First-principles data

Al₂Hg₂MgBa (P-3m1) by AM05 => D(E) averaged from about 0.2 eV below to about 0.2 eV above EF 0.434 states/eV per atom
NiCoRuW (Pmmm), +3% (001) biaxial strain, out-of-plane dimension fixed by rev-vdW-DF2 => D(E) averaged from about 0.2 eV below to about 0.2 eV above EF 0.811 states/eV per atom, average Fermi velocity 2.574 10⁵ m/s, spin polarization around the Fermi energy -31.35 %, maximum local spin moment 0.639 Bohr magnetons
Ga₂Sb₂S₃Te₃ (R-3m) by rVV10 => D(E) averaged from about 0.2 eV below to about 0.2 eV above EF 0.293 states/eV per atom
MoHfSi (P-62m) by LDA (VWN) => D(E) averaged from about 0.2 eV below to about 0.2 eV above EF 1.045 states/eV per atom
Al₂FeSi (P6₃/mmc) by WC => D(E) averaged from about 0.2 eV below to about 0.2 eV above EF 0.358 states/eV per atom
Bi₄Sn₂ZnHg (I-4) by HSE12s => D(E) averaged from about 0.2 eV below to about 0.2 eV above EF 0.041 states/eV per atom
Mo₆Ta (R-3m), (0001)-plane biaxial strain: +1% by PBEsol => D(E) averaged from about 0.2 eV below to about 0.2 eV above EF 0.517 states/eV per atom, strain energy per atom 4.030 meV atom⁻¹, average of the two in-plane principal stresses (tension taken as positive) 4.070 GPa
Pd₃Co (P4/mmm), (001)-plane biaxial strain: -2% by PBEsol+SOC => D(E) averaged from about 0.2 eV below to about 0.2 eV above EF 1.012 states/eV per atom, maximum local spin moment 1.973 Bohr magnetons, magnitude of the largest atomic orbital magnetic moment 0.099 Bohr magnetons [measured: unstrained Pd3Co (alloy, Fm-3m): ordered moment 2 μB (for Co, neutron diffuse scattering)]
Al₂ZnCu₄Sc (P4/mmm), lattice parameters set to TiCu₄ZnAl₂ values by HSE06 => D(E) averaged from about 0.2 eV below to about 0.2 eV above EF 0.288 states/eV per atom
AuHfTi (P-3m1), lattice parameters set to TiNbAu values by r²SCAN+rVV10 => D(E) averaged from about 0.2 eV below to about 0.2 eV above EF 1.106 states/eV per atom
MoTiGe₂Si₂ (Amm2), ε_[001] = -2%, uniaxial by LDA => D(E) averaged from about 0.2 eV below to about 0.2 eV above EF 0.427 states/eV per atom, strain energy per atom 6.062 meV atom⁻¹, stress along the uniaxial loading direction (positive for tension) -6.925 GPa
ScAl2 (P6/mmm) by AM05 => D(E) averaged from about 0.2 eV below to about 0.2 eV above EF 0.388 states/eV per atom, average Fermi velocity 5.396 10⁵ m/s